Calculated properties

With PBE, we obtain for NaNdO2 (I41/amd) a magnetic moment per atom of 0.75 μB per atom.

With WC, we obtain for monoclinic La2ScTiO6 (Pm) (lattice fixed to that of La2LuScO6) a magnetic moment per atom of 0.10 μB per atom.

With r²SCAN, we obtain for NaMnTi2F11 (C2/m) a magnetic moment per atom of 0.33 μB per atom.

With PBE, we obtain for hexagonal TaWCo6 (P-6m2) (-1% (10-10) biaxial strain) (remark: doubtful) a magnetic moment per atom of 0.19 μB per atom.

With rSCAN, we obtain for trigonal VReS3Se (P3m1) (lattice fixed to that of MoReS3Se) a magnetic moment per atom of 0.24 μB per atom.

Calculations on cubic VFe3N (Pm-3m) with WC (remark: doubtful) yield a magnetic moment per atom of 0.32 μB per atom.

With PBEsol, we obtain for CsVMo2O8 (P-3m1) (+4.5% shear strain between [11-20] and [0001]) a magnetic moment per atom of 0.17 μB per atom.

Calculations on Ba2SbVO6 (P4/mmm) (spins alternating (100) planes) with PBE yield a magnetic moment per atom of 0.00 μB per atom.

Calculations on tetragonal Co2Ir (I4/mmm) (under 10 GPa pressure) with PBEsol yield a magnetic moment per atom of 0.00 μB per atom.

With PBE+U, we obtain for triclinic MgTi2CrO6 (P1) a magnetic moment per atom of 0.00 μB per atom.

Calculations on VMnAs (P4/nmm) with MS2 yield a magnetic moment per atom of 0.99 μB per atom.

With optB86b-vdW, we obtain for orthorhombic NbVO4 (Cmmm) (remark: not the ground state) a magnetic moment per atom of 0.00 μB per atom.

With PBE, we obtain for Cu2NiSnS4 (I-4) (-2.25% biaxial strain in the (001) plane) a magnetic moment per atom of 0.10 μB per atom.

Experiment gives FeSi (phase not stated) a saturation moment per atom of 0.1 μB (5 K, disordered alloy, per Fe atom, magnetisation measurements). With LAK, we obtain for hexagonal FeSi (iron monosilicide) (P6_3/mmc) a magnetic moment per atom of 1.10 μB per atom.

With LDA (VWN), we obtain for cubic ThFe2 (Fd-3m) (under 12 GPa pressure) a magnetic moment per atom of 0.88 μB per atom.

Calculations on monoclinic Mg5CuO6 (P2/m) with RPBE yield a magnetic moment per atom of 0.08 μB per atom.

Calculations on tetragonal BaFeSn2O6 (P4/mmm) with PBEsol yield a magnetic moment per atom of 0.40 μB per atom.

Calculations on trigonal VWSSe3 (P3m1) (+1% (0001) biaxial strain) with PBE yield a magnetic moment per atom of 0.15 μB per atom.

With LAK, we obtain for hexagonal Fe7Ni (P-6m2) (-3% uniaxial strain parallel to [0001]) a magnetic moment per atom of 2.37 μB per atom.

Experiment gives VCo2Al (Fm-3m) a saturation moment per atom of 0.4875 μB. Calculations on cubic VCo2Al (Fm-3m) with BLYP yield a magnetic moment per atom of 0.50 μB per atom.

Experimentally, Ni3Al (L12, Pm-3m) has a saturation moment per atom of 0.0575 μB. Calculations on trigonal Ni3Al (trinickel aluminide) (P-3m1) with r²SCAN yield a magnetic moment per atom of 0.00 μB per atom.

With PBE, we obtain for Mn2SeTe (P-6m2) (-0.5% biaxial strain in the (11-20) plane) a magnetic moment per atom of 0.00 μB per atom.

With PBE, we obtain for rhombohedral YFe7Co3 (R-3c) a magnetic moment per atom of 2.01 μB per atom.

With LDA, we obtain for trigonal CrSbS3 (chromium antimony trisulfide) (P3m1) a magnetic moment per atom of 0.59 μB per atom.

With LDA, we obtain for rhombohedral LaBiRu2O6 (R32) a magnetic moment per atom of 0.16 μB per atom.

Calculations on trigonal Mn2AsBr (P3m1) with optB88-vdW yield a magnetic moment per atom of 0.00 μB per atom.

Calculations on hexagonal YCrGe3 (P6_3/mmc) (opposite spins on successive (0001) layers) with WC yield a magnetic moment per atom of 0.00 μB per atom.

With PBEsol, we obtain for zinc-blende chromium monoselenide a magnetic moment per atom of 2.00 μB per atom.

Calculations on FeTe (P63/mmc) (on the lattice of MnTe) with AM05 yield a magnetic moment per atom of 0.00 μB per atom.

Calculations on trigonal Co5Pd (P-3m1) (-0.8% uniaxial strain parallel to [1-100]) with PBEsol yield a magnetic moment per atom of 1.40 μB per atom.

Calculations on cubic Sr3Co4Ga4 (I-43m) with PBE yield a magnetic moment per atom of 0.15 μB per atom.

With r²SCAN, we obtain for Ti2VSnSe8 (P-3m1) a magnetic moment per atom of 0.09 μB per atom.